Computed values

## PbTiSr2O6 (space group #123)
revPBE results
formation energy from the elements: -2.26 eV per atom

## ordered GaP0.5As0.5 (space group #31), +2% (001) biaxial strain, out-of-plane dimension fixed
r²SCAN results
remark: without LO-TO splitting
top zone-centre optical mode: 352 cm⁻¹

## Mn2LiNaTe4 (space group #6)
HSE06 results
theoretical VBM–CBM gap: 0.00 eV

## graphite (C) (space group #194), biaxially strained by +0.5% in the (0001) plane
optB88-vdW results
remark: without LO-TO splitting
top zone-centre optical mode: 1545 cm⁻¹
measured: unstrained C (P63/mmc): highest zone-centre phonon 1338 cm⁻¹ (polycrystal, UV Raman)

## Cu2SiO4 (space group #121)
HSE06 results
remark: not the ground state
highest spin moment of any atom: 0.769 μ_B

## Cu2CsBr3 (space group #63), [010] axis strained uniaxially by -1%
r²SCAN results
a: 9.682 Å
b: 12.50 Å
unit-cell parameter c: 5.798 Å
density ρ: 4.731 g/cm3
mean distance to the closest neighbouring atom: 2.671 Å
shortest Cs–neighbor distance in the first coordination shell: 3.681 Å
measured: Cu2CsBr3 (Cmcm): a = 9.871, b = 12.348, c = 5.813 Å (diffraction, on the paper's own axes)

## NaCl-type AlAs
GGA-PBEsol results
density of states N(E) averaged over approximately EF ± 0.2 eV: 0.400 states/eV per atom
mean Fermi speed: 7.501 10⁵ m/s

## LiNaB2F8 (space group #38)
GGA-PBEsol results
a: 6.590 Å
b: 6.518 Å
unit-cell parameter c: 6.344 Å
density ρ: 2.481 g/cm3
mean distance to the closest neighbouring atom: 1.533 Å
shortest B–neighbor distance in the first coordination shell: 1.401 Å

## TaHfIn2Si2 (space group #164)
LAK results
remark: doubtful: it includes the strain energy of another functional's geometry
formation energy from the elements: 0.31 eV per atom

## SnZrS4, nanosheet
GGA-PBE results
IP: 6.54 eV

## PdSeS (space group Pca21), -0.8% biaxial strain in the (001) plane
rev-vdW-DF2 results
maximum distance from Se to its first-shell neighbors: 2.466 Å
(001) out-of-plane strain: 2.095 %

## SbNbAs2Cl2 (space group P-6m2)
optB88-vdW results
theoretical VBM–CBM gap: 0.00 eV

## NbScPb2O6 (space group #38)
GGA-PBE results
electron effective mass m*: 1.12 m0

## La2FeAlO6 (space group I4/m), +3% biaxial strain in the (110) plane
GGA-PBE results
remark: doubtful: the cells may be in different spin or electronic states, so their differences needn't come from the stated change
highest spin moment of any atom: 3.972 μ_B
strain energy Es: -41.97 meV/atom
mean biaxial stress (tension positive): 5.865 GPa

## FeNiO2 (space group P4/mmm)
GGA-PBEsol results
cell volume per atom: 9.2 Å³/atom

## WCu2S2Se2 (space group #3), [010] axis strained uniaxially by +4.5%
B3LYP results
theoretical VBM–CBM gap: 2.18 eV

## Ga16Ni7Ti6 (space group #225)
PET-OMat-S (machine-learned potential) results
cell volume per atom: 14.4 Å³/atom

## rock-salt NaF (space group #225)
PET-MAD-S 1.6 (machine-learned potential) results
cell volume per atom: 12.1 Å³/atom
measured: volume 12.49 Å³/atom (341 K, diffraction)

## ordered GaP0.375As0.625 (space group #3)
LAK results
harmonic average of the effective mass of holes over crystal directions: 0.198 m0

## As2S2Te (space group #109)
r²SCAN results
theoretical VBM–CBM gap: 0.00 eV

## ordered CdSe0.5Te0.5 (space group #160), biaxially strained by +2% in the (0001) plane
revPBE+D3(BJ) results
strain energy Es: 5.563 meV/atom
mean biaxial stress (tension positive): 1.399 GPa

## CoCdLiF6 (space group #15)
PBE+U results
net magnetization: 0.44 Bohr magnetons per atom

## BiScO3 (space group P3m1)
GGA-PBEsol results
density ρ: 7.635 g/cm3
mean distance to the closest neighbouring atom: 2.212 Å
a: 3.564 Å
unit-cell parameter c: 5.968 Å
average nearest-neighbor distance at the 6-coordinate Bi site: 2.400 Å

## WSe3 (space group #130)
SevenNet-l3i5 (machine-learned potential) results
cell volume per atom: 35.3 Å³/atom